Simulation summary

Formula	Symmetry	Theory	Result	observed
C$_{14}$H$_{8}$N$_{2}$	No. 4	r²SCAN+D3(BJ)	b-axis lattice constant 11.29 angstrom; mean nearest-neighbour distance 1.147 angstrom; ∠(a, c) of the conventional cell 93.61 °; minimum distance from H to its nearest neighbors 1.078 angstrom; longest H–neighbour distance in the first coordination sphere 1.082 angstrom	a = 3.78, b = 11.368, c = 12.089 Å (single crystal, 173 K, single-crystal diffraction, on the paper's own axes)
indium aluminum gallium arsenide In8AlGaAs10	Cm, No. 8	r2SCAN meta-GGA	length of lattice vector a 7.370 angstrom; b-axis lattice constant 21.28 angstrom; c 7.371 angstrom; volumetric mass density 5.377 g/cc; mean nearest-neighbour distance 2.568 angstrom; ∠(a, c) of the conventional cell 109.5 °	-